DFT results

## TlBi2Cl7 [P-1]
G0W0 with spin-orbit coupling results
computed energy gap: 4.3 eV

## Y$_{4}$Zr$_{3}$O$_{12}$ [No. 2]
a hybrid's calculation of manganese's light (HSE06 ΔSCF on r2SCAN+U's structure, scaled to measurement) results
Mn⁴⁺ ²E emission energy: 1.89 eV

## sodium hexachlorostannate(IV) (Na$_{2}$SnCl$_{6}$) [No. 162]
r2SCAN+rVV10 results
computed direct band gap: 3.46 eV

## LaPdBi [No. 115]
r2SCAN+rVV10 results
magnetic moment per atom: 0.0 μ_B/atom

## Ni6InSb [P4/mmm]
r²SCAN results
remark: the magnetic order is undecided
maximum local magnetic moment: 0.07 μB
saturation magnetization: 0.03 T
unsigned degree of spin polarisation at E$_{F}$: 41 %
E(lowest non-FM order) − E(FM): 0.0 meV per magnetic atom

## BAs, doped with 10^18.5 cm⁻³ Be, grown at 900 °C with anion share 0.25 and 10^−3 bar of hydrogen, annealed at 575 °C
VASP (PBEsol with hybrid band edges) results
remark: an upper limit
base-10 logarithm of the compensating charge per cubic centimeter: 12

## BaSi2 [P6/mmm], (20-21) surface
GGA-PBE results
specific surface energy: 0.5 J/m²

## Pt on 3-plane ZnSe on Ge(110)
Our DFT code (r2SCAN) results
Φ$_{Bn}$: 0.696 eV

## Si: silicon with 1 C, 1 F and 1 H added, and 3 Si removed, in charge state −1, structure 117fd5
Our DFT code (PBEsol) results
total energy change from the initial state: -2.73 eV

## LaPd$_{5}$ [No. 191]
r²SCAN results
V/N: 18 Å^3/atom
experiment: volume 17.97 Å³/atom (diffraction)

## LaNi$_{2}$ [No. 191]
GGA-PBE results
V/N: 19 Å^3/atom
experiment: LaNi2 (Fd-3m): volume 15.86 Å³/atom (diffraction)

## Ru: the Ru(0001) surface with 1 B and 2 C added, structure e03b56
Our DFT code (PBEsol) results
total energy change from the initial state: -0.18 eV

## LaNiGe [P4/nmm]
r2SCAN+rVV10 results
V/N: 21 Å^3/atom

## MoC/HfO$_{2}$ (1.8 nm)/SiO$_{2}$ (0.7 nm) with 1 Al in the cap plane and 2 N in the oxygen plane
Our DFT code (r2SCAN) results
gate-source threshold voltage: -0.0303 V
channel carrier density n$_{s}$: 11.6 10¹²/cm²
effective work function of the gate electrode (Φ$_{m}$,eff): 4.17 eV

## Nd$_{3}$ScTi$_{4}$O$_{14}$ [No. 166]
r²SCAN results
D$_{calc}$: 5.59 g/cc

## Si–45% Ge alloy with boron doping of 10^19.87 cm⁻³, grown at 900 °C under a hydrogen partial pressure of 10^0 bar and post-annealed at 625 °C
VASP (PBEsol with hybrid band edges) results
base-10 logarithm of the hole concentration per cm³: 19.87
supersaturation expressed as a chemical potential difference: 0.257 eV

## W$_{2}$MoC$_{3}$(11$\bar{2}$0) surface [No. 155]
RPBE results
remark: on the W2Mo side of (11−20), nearest to W
activation barrier E$_{a}$ for N$_{2}$(ads) dissociation calculated with the RPBE functional: 1.25 eV
dissociative adsorption barrier of gas-phase N$_{2}$ (RPBE): 0.13 eV
transition-state energy E$_{TS}$ for dissociative adsorption of N$_{2}$ with the RPBE functional: 0.11 eV

## Pd4P [P-421c], (112) surface
RPBE results
RPBE dissociative adsorption energy of CH$_{4}$ (adjacent fragments): 0.76 eV

## solid solution of 25 mol% MoS$_{2}$ in WS$_{2}$, Nb-doped at a level of 10^20.5 cm⁻³, after growth at 1100 °C with anion share 0.85
HSE06 defect energies with mass action results
base-10 logarithm of the hole concentration per cm³: 20.50
supersaturation expressed as a chemical potential difference: -0.130 eV

## K$_{2}$BaTe$_{2}$(100) surface [No. 62]
r2SCAN+rVV10 results
specific surface energy: 0.3 J/m²

## GaAs: GaAs with 2 N and 1 O added, and 1 As removed, in charge state +1, structure daaf36
Our DFT code (PBEsol) results
total energy change from the initial state: -1.45 eV

## Hf5Ir2Pt9 [C2/m]
r²SCAN results
V/N: 16 Å^3/atom

## tantalum oxyphosphate (TaO(PO$_{4}$)) [No. 85]
r²SCAN results
computed energy gap: 4.4 eV

## Ta2Co [I4/mcm]
r²SCAN results
magnetic moment per atom: 0.0 μ_B/atom